crystal; symmetry; functional; result; measured
cubic Sr₄GeBr₄; #215; PBEsol; "density 3.450 g/cm3; average nearest-neighbour interatomic distance 3.054 Å; unit-cell parameter a 7.097 Å; mean Sr-site bond distance (CN = 5) 3.085 Å"; -
cubic NaBiNb₂O₆; #225; r2SCAN; "density 6.634 g/cm3; average nearest-neighbour interatomic distance 2.169 Å; unit-cell parameter a 8.012 Å; mean Nb-site bond distance (CN = 6) 2.003 Å"; -
rhombohedral bismuth triselenide; -; PBE+D3(BJ); "density 7.714 g/cm3; average nearest-neighbour interatomic distance 2.906 Å; unit-cell parameter a 4.145 Å; c lattice constant 28.42 Å; mean radius of the first coordination shell around the selenium site 2.967 Å"; density 7.51 g/cm³ (tetradymite), a = 4.14, c = 28.7 Å (tetradymite, 298 K)
orthorhombic Ba₂CaSn₃O₉; #38; PBE; "density 6.373 g/cm3; average nearest-neighbour interatomic distance 2.207 Å; unit-cell parameter a 4.132 Å; cell length b 5.855 Å; c lattice constant 17.55 Å; mean radius of the first coordination shell around the tin site 2.065 Å"; -
hexagonal stannic oxide; #182; PBE; "density 3.351 g/cm3; average nearest-neighbour interatomic distance 1.951 Å; unit-cell parameter a 5.765 Å; c lattice constant 10.38 Å; mean Sn-site bond distance (CN = 4) 1.959 Å"; SnO2 (tetragonal, P42/mnm): density 7 g/cm³
rhombohedral GeSiO₃; #148; rev-vdW-DF2; "density 3.994 g/cm3; average nearest-neighbour interatomic distance 1.827 Å; unit-cell parameter a 4.665 Å; c lattice constant 19.68 Å; mean Si-site bond distance (CN = 6) 1.786 Å"; -
OsCo; Pm-3m; PBEsol; "density 17.00 g/cm3; average nearest-neighbour interatomic distance 2.510 Å; unit-cell parameter a 2.898 Å; mean Os-site bond distance (CN = 8) 2.510 Å"; -
hexagonal LiMg₇; #187; PBEsol; "density 1.669 g/cm3; average nearest-neighbour interatomic distance 3.117 Å; unit-cell parameter a 6.341 Å; c lattice constant 5.059 Å; mean Li-site bond distance (CN = 12) 3.140 Å"; -
rhombohedral BaSrPI; #160; PBEsol; "density 4.384 g/cm3; average nearest-neighbour interatomic distance 3.173 Å; unit-cell parameter a 4.578 Å; c lattice constant 23.97 Å; mean P-site bond distance (CN = 6) 3.084 Å"; -
monoclinic ordered AlP₀.₂₅As₀.₇₅; #8; PBE; "density 3.305 g/cm3; average nearest-neighbour interatomic distance 2.435 Å; unit-cell parameter a 13.30 Å; cell length b 4.015 Å; c lattice constant 6.947 Å; conventional-cell β 100.1 °"; -
MgCu3S3Se; Pm; PBE; "density 4.079 g/cm3; average nearest-neighbour interatomic distance 2.298 Å; unit-cell parameter a 6.360 Å; cell length b 3.780 Å; c lattice constant 6.607 Å; conventional-cell β 91.01 °"; -
rhombohedral InCuTa₂O₆; #155; PBEsol; "density 8.802 g/cm3; average nearest-neighbour interatomic distance 2.068 Å; unit-cell parameter a 5.424 Å; c lattice constant 14.13 Å; mean In-site bond distance (CN = 3) 2.563 Å"; -
trigonal BaBrI; #156; rev-vdW-DF2; "density 4.175 g/cm3; average nearest-neighbour interatomic distance 3.309 Å; unit-cell parameter a 5.043 Å; c lattice constant 6.214 Å; mean Ba-site bond distance (CN = 6) 3.353 Å"; BaBrI (Pnma): density 5.2 g/cm³ (single crystal, Eu-doped)
Zr2Ta3C2N3; I4mm; PBE; "density 11.39 g/cm3; average nearest-neighbour interatomic distance 2.220 Å; unit-cell parameter a 3.185 Å; c lattice constant 22.75 Å; mean Ta-site bond distance (CN = 6) 2.250 Å"; -
rhombohedral Pb₂ZrSnO₆; #160; r2SCAN; "density 8.378 g/cm3; average nearest-neighbour interatomic distance 2.123 Å; unit-cell parameter a 5.840 Å; c lattice constant 14.50 Å; shortest Pb–X distance (X any atom) 2.447 Å"; -
CaSnTi2O6; P4/mmm; PBE; "density 4.843 g/cm3; average nearest-neighbour interatomic distance 2.110 Å; unit-cell parameter a 3.914 Å; c lattice constant 7.844 Å; mean Sn-site bond distance (CN = 12) 2.805 Å"; -
MgZnAl4O8; F-43m; PBEsol; "density 4.067 g/cm3; average nearest-neighbour interatomic distance 1.923 Å; unit-cell parameter a 8.102 Å; mean Al-site bond distance (CN = 6) 1.920 Å"; -
Ga6PSb5; Cm; r2SCAN; "density 5.369 g/cm3; average nearest-neighbour interatomic distance 2.556 Å; unit-cell parameter a 15.82 Å; cell length b 4.244 Å; c lattice constant 10.14 Å; conventional-cell β 106.0 °"; -
Bi3InSe3Te3; R3m; PBE+D3(BJ); "density 7.532 g/cm3; average nearest-neighbour interatomic distance 2.959 Å; unit-cell parameter a 4.243 Å; c lattice constant 57.76 Å; mean In-site bond distance (CN = 6) 3.006 Å"; -
V4C; Pm-3m; PBE; "density 5.699 g/cm3; average nearest-neighbour interatomic distance 2.153 Å; unit-cell parameter a 3.976 Å; mean C-site bond distance (CN = 6) 1.988 Å"; -
hexagonal tantalum diselenide; #194; PBE+D3(BJ); "density 9.000 g/cm3; average nearest-neighbour interatomic distance 2.594 Å; unit-cell parameter a 3.425 Å; c lattice constant 12.31 Å; mean Se-site bond distance (CN = 3) 2.594 Å"; density 8.669 g/cm³ (2H), a = 3.436 Å (2H (C27))
orthorhombic NbZrP; #62; PBE; "density 6.794 g/cm3; average nearest-neighbour interatomic distance 2.622 Å; unit-cell parameter a 6.779 Å; cell length b 3.489 Å; c lattice constant 8.891 Å; mean Zr-site bond distance (CN = 12) 2.965 Å"; a = 6.886, b = 3.571, c = 8.337 Å (diffraction, on the paper's own axes)
rhombohedral GeSb₂S₄; #166; r2SCAN; "density 4.500 g/cm3; average nearest-neighbour interatomic distance 2.525 Å; unit-cell parameter a 3.460 Å; c lattice constant 47.45 Å; mean S-site bond distance (CN = 6) 2.970 Å"; -
hexagonal InSi₂N; #194; PBE; "density 5.069 g/cm3; average nearest-neighbour interatomic distance 2.348 Å; unit-cell parameter a 2.944 Å; c lattice constant 16.14 Å; mean Si-site bond distance (CN = 3) 2.149 Å"; -